First-principles data

Q: What does PBEsol give for CrRu5Si4 (space group P4/mmm) (remark: not the ground state; without LO-TO splitting)?
A: The highest optical phonon frequency at Γ is 469 1/cm.

Q: What does HSE06+D3 give for cyclohexasulfur (S) (+0.75% biaxial strain in the (0001) plane)?
A: The calculated direct band gap is 3.493 eV, the total energy per atom referenced to zero strain is 0.076 meV atom⁻¹ and the mean in-plane stress (negative in compression) is 0.124 GPa.

Task: estimate the PET-OMat-S (machine-learned potential) result for Pd3Au2Ga2 (space group C2/m).
Answer: B_0 106 GPa

Q: What does LDA give for Cd3Hg2ZnTe6 (space group P3m1)?
A: The V/N is 32.3 Å³ per atom.

Task: estimate the PBEsol result for TiPtCo2Si4 (space group Pm).
Answer: E_f -0.57 eV per atom

Q: What does HSE06 give for CuInSn2O6 (space group R3) (-4.5% uniaxial strain along [0001]) (remark: doubtful)?
A: The calculated direct band gap is 0.449 eV.

Q: What does HSEsol give for LiScSe2 (space group P3m1)?
A: The V/N is 21.8 Å³ per atom.

Q: What does r²SCAN give for Cd3SbBr3 (space group Pm-3m)?
A: The B_0 is 46 GPa.

Q: What does PBEsol give for Cu2ZnZrS4 (space group Pmn21) (remark: doubtful)?
A: The effective mass of electrons is 1.20 m0.

Task: estimate the r²SCAN result for Ca2CdAsBi (space group Cmc21).
Answer: calculated direct band gap 0.660 eV

Q: What does r²SCAN give for a sheet of CdCl2?
A: The mean in-plane stiffness (2D Young's modulus) is 28.08 N/m.

Q: What does r²SCAN give for Sc4Sn3Ge (space group Pmm2) (-1% uniaxial strain along [001])?
A: The unit cell dimension a is 4.052 Å, the unit-cell parameter b is 4.207 Å, the cell parameter along the c axis is 10.56 Å, the theoretical density is 5.614 g/cm3, the ⟨d_NN⟩ is 2.853 Å and the smallest first-neighbour distance of tin is 2.842 Å.

Q: What does rev-vdW-DF2 give for Cr2PdTe6 (space group P-31m) (+1% uniaxial strain along [11-20], other dimensions held)?
A: The DOS near E_F (about ±0.2 eV) is 0.448 states/eV per atom, the spin polarisation near the Fermi level is 34.20 %, the maximum site-projected spin moment is 2.704 Bohr magnetons, the total energy per atom referenced to zero strain is 0.537 meV atom⁻¹ and the uniaxial stress (tension positive) is 0.758 GPa.

Q: What does r2SCAN+rVV10 give for HgGeS (space group P3m1)?
A: The V/N is 25.1 Å³ per atom.

Task: estimate the HSE06 result for Rh3IrAl4 (space group P4/mmm) (+1% biaxial strain in the (110) plane).
Answer: calculated energy band gap 0.00 eV

Q: What does PBEsol give for YScNb3C4 (space group Cm) (-1.2% biaxial strain in the (001) plane)?
A: The V/N is 13.0 Å³ per atom.

Q: What does PBEsol give for Au2SnSb2 (space group R-3m) (-1.5% biaxial strain in the (0001) plane) (remark: doubtful)?
A: The total energy per atom referenced to zero strain is 1.269 meV atom⁻¹.

Q: What does PBEsol give for FePt2Zn (space group P4/mmm) (+1.2% biaxial strain in the (001) plane)?
A: The DOS near E_F (about ±0.2 eV) is 0.465 states/eV per atom, the average Fermi velocity is 5.510 10⁵ m/s, the spin polarisation near the Fermi level is -40.84 %, the maximum site-projected spin moment is 2.983 Bohr magnetons, the m_L (most magnetic element) is 0.063 Bohr magnetons and the total energy per atom referenced to zero strain is 3.190 meV atom⁻¹.

As measured, C4O2S4 (P21/c) at ambient pressure has a volume of 17.27 Å³/atom (293 K, diffraction).
Task: estimate the r2SCAN+D3(BJ) result for C4O2S4 (space group P21/c) (at 1 GPa).
Answer: V/N 15.6 Å³ per atom

Task: estimate the GW (G0W0@r2SCAN) result for RbScGaF7 (space group Amm2).
Answer: calculated energy band gap 9.00 eV

Task: estimate the LDA result for D019 MoIr3 (-1.5% uniaxial strain along [1-100]).
Answer: DOS near E_F (about ±0.2 eV) 0.598 states/eV per atom

Task: estimate the LDA result for In2CuCrS4 (space group Amm2).
Answer: net spin moment 0.57 Bohr magnetons per atom

Q: What does PBEsol give for Ba2ZnAl (space group Imm2)?
A: The V/N is 30.7 Å³ per atom.

Task: estimate the WC result for BaAl2TiO6 (space group R32).
Answer: calculated energy band gap 1.72 eV

Q: What does PBEsol give for Au4Ni3 (space group Cm)?
A: The E_f is 0.10 eV per atom.

Task: estimate the PBEsol result for CoRh6Pd (space group P4/mmm).
Answer: V/N 13.3 Å³ per atom

Q: What does HSE06+D3 give for C6Br6 (space group P21/c)?
A: The calculated energy band gap is 3.60 eV.

Task: estimate the HSE06 result for delafossite CuInO2 (space group R-3m) (+2.25% shear strain between [0001] and [11-20]).
Answer: effective mass of electrons 0.46 m0

Q: What does v2-sregTM give for NdAuAl (space group P-62m) (on the lattice of NdCuAl)?
A: The net spin moment is 1.09 Bohr magnetons per atom.

Task: estimate the r²SCAN result for Pb2HgTe3 (space group Immm).
Answer: unit cell dimension a 4.534 Å, unit-cell parameter b 6.440 Å, cell parameter along the c axis 13.43 Å, theoretical density 8.448 g/cm3 and ⟨d_NN⟩ 3.149 Å

Q: What does r²SCAN give for V2MoCrN4 (space group P-6m2) (on the lattice of Ta2MoCrN4)?
A: The DOS near E_F (about ±0.2 eV) is 0.557 states/eV per atom.

Q: What does HSE06 give for Ag2CuPO4 (space group P1) (-1.6% uniaxial strain along [001])?
A: The calculated energy band gap is 1.60 eV.